Simulation summary

We ran r2SCAN meta-GGA on CoRh$_3$Si$_8$ (Pm$\bar{3}$m, #221) and found that its formation enthalpy is -0.48 eV per atom. We ran r2SCAN meta-GGA on Ag$_3$SO$_4$F (P$\bar{4}$3m, #215) and found that its formation enthalpy is -1.02 eV per atom. We ran DFT (PBEsol) on RhSn$_2$ (Fm$\bar{3}$m, #225) and found that its volume per atom is 21.0 A^3/atom. In experiments on RhSn2 (I4/mcm), the volume is 19.37 Å³/atom (diffraction). When Be$_5$STe$_4$ (Imm2, #44) is calculated with PET-OMAD-S (machine-learned potential), the G$_{VRH}$ is 42.34 GPa, the modulus of elasticity (Hill average) is 103.8 GPa, the Hill-averaged Poisson ratio is 0.226, the longitudinal sound speed in the polycrystalline material is 4.992 km s⁻¹, the polycrystalline shear wave velocity is 2.971 km s⁻¹ and the Debye temperature Θ$_D$ from the average sound velocity is 358.7 K. When KIrS$_2$ (P6$_3$/mmc, #194) is calculated with v2-sregTM, the directionally averaged hole effective mass (harmonic mean) is 1.013 m0. We ran B1WC on Ag2Al2STeSe2 (C2) (-1% (001) biaxial strain) and found that its calculated min. direct gap is 2.261 eV. When Ra$_2$SrBr$_6$ (P$\bar{6}$2m, #189) is calculated with PET-MAD-S 1.6 (machine-learned potential) (remark: without LO-TO splitting), the highest-frequency Γ mode without LO–TO splitting is 138 1/cm. We ran optB88-vdW on VPd3 (Pm-3m) and found that its volume per atom is 14.7 A^3/atom. As measured, VPd3 (I4/mmm) has a volume of 14.34 Å³/atom (diffraction). We ran DFT (PBEsol) on LiPbP (P4/nmm, #129) and found that its volumetric mass density is 6.806 g/cm^3, its mean distance to the closest neighbouring atom is 2.678 Å, its unit cell dimension a is 4.315 Å, its c is 6.424 Å and its ⟨d$_{NN}$⟩ (P site, 9-fold coordination) is 2.862 Å. When Ba$_2$ZnTe$_2$F$_2$ (P$\bar{4}$m2, #115) is calculated with DFT (PBEsol), the lowest optical phonon frequency at Γ (imaginary shown as negative) is 60.19 1/cm, the mean electronic dielectric constant ε$_∞$ is 5.864 and the directionally averaged long-wavelength refractive index is 2.422. When CsMg4P2As (P4/mmm) is calculated with r2SCAN meta-GGA, the calculated E$_{gap}$ is 1.59 eV. We ran DFT (PBEsol) on AlIn$_3$Si$_2$S$_2$ (C2, #5) (remark: doubtful) and found that its ε$_s$ is 16.0. When TaTiCN (Imm2, #44) is calculated with DFT (PBEsol), the formation enthalpy is -0.80 eV per atom. When HfTaTi$_2$N$_4$ (Pmm2, #25) is calculated with DFT (PBEsol), the average DOS within approximately ±0.2 eV of the Fermi level is 0.414 states/eV per atom, the G$_{VRH}$ is 161.0 GPa, the modulus of elasticity (Hill average) is 409.9 GPa, the Hill-averaged Poisson ratio is 0.273, the longitudinal sound speed in the polycrystalline material is 7.021 km s⁻¹ and the polycrystalline shear wave velocity is 3.922 km s⁻¹. We ran AM05 on LiBr$_2$ (P$\bar{1}$, #2) and found that its calculated min. direct gap is 1.879 eV. We ran r2SCAN meta-GGA on RuAsO$_4$ (I4$_1$md, #109) (remark: without LO-TO splitting) and found that its highest-frequency Γ mode without LO–TO splitting is 804 1/cm. When Hg$_2$TiSe$_2$S$_2$ (Fmm2, #42) is calculated with PET-OMat-S (machine-learned potential), the bulk elastic modulus is 22 GPa. When RbMgScCl6 (P312) is calculated with AM05, the calculated E$_{gap}$ is 4.11 eV. We ran HISS on CuAgZnGeS$_4$ (I$\bar{4}$, #82) and found that its calculated E$_{gap}$ is 2.25 eV. When MnAlSi (I4mm, #107) is calculated with HSE06 hybrid DFT (remark: without LO-TO splitting), the highest-frequency Γ mode without LO–TO splitting is 527 1/cm. When ScTaN$_2$ (R3m, #160) is calculated with OFR2, the formation enthalpy is -1.79 eV per atom. When NaCl-type SnTe is calculated with r2SCAN meta-GGA, the volume per atom is 32.3 A^3/atom. Experiment gives it a volume of 31.11 Å³/atom (diffraction). When Zr$_3$SSe$_5$ (P3m1, #156) (at 2 GPa) is calculated with r²SCAN+D3(BJ), the unit cell dimension a is 3.729 Å, the c is 17.75 Å, the volumetric mass density is 5.441 g/cm^3 and the mean distance to the closest neighbouring atom is 2.647 Å. When In$_2$B$_4$N$_3$P$_3$ (C222, #21) is calculated with r2SCAN meta-GGA, the calculated E$_{gap}$ is 0.00 eV. We ran r²SCAN+D3(BJ) on BTe (R$\bar{3}$m, #166) and found that its volume per atom is 20.7 A^3/atom. We ran DFT (PBEsol) on MgBi$_2$O$_4$ (C2/m, #12) and found that its ε$_s$ is 29.0. We ran MACE-MPA-0 (machine-learned potential) on Ce$_2$Fe$_3$CoP$_4$ (C222, #21) (remark: doubtful: the cell and its end members may not have kept one structure) and found that its energy of mixing ΔE$_{mix}$ (reference states: CeFe$_2$P$_2$ and CeCo$_2$P$_2$, both in space group I4/mmm) is 0.190 meV per atom. We ran SevenNet-l3i5 (machine-learned potential) on Li$_2$SnGeSeS$_3$ (Cm, #8) and found that its volume per atom is 23.3 A^3/atom. We ran HSE06 hybrid DFT on HfZr$_3$Al$_4$ (Cm, #8) and found that its average DOS within approximately ±0.2 eV of the Fermi level is 0.448 states/eV per atom. When CdSn3Se4 (P4/mmm) is calculated with r2SCAN meta-GGA, the lowest optical phonon frequency at Γ (imaginary shown as negative) is -34.81 1/cm. We ran HSE06 hybrid DFT on HfWSi (Ima2, #46) and found that its calculated E$_{gap}$ is 0.00 eV. We ran HISS on GeSi$_5$C$_2$ (Pmm2, #25) (+2.4% axial strain in the [100] direction) (remark: without LO-TO splitting) and found that its highest-frequency Γ mode without LO–TO splitting is 713 1/cm.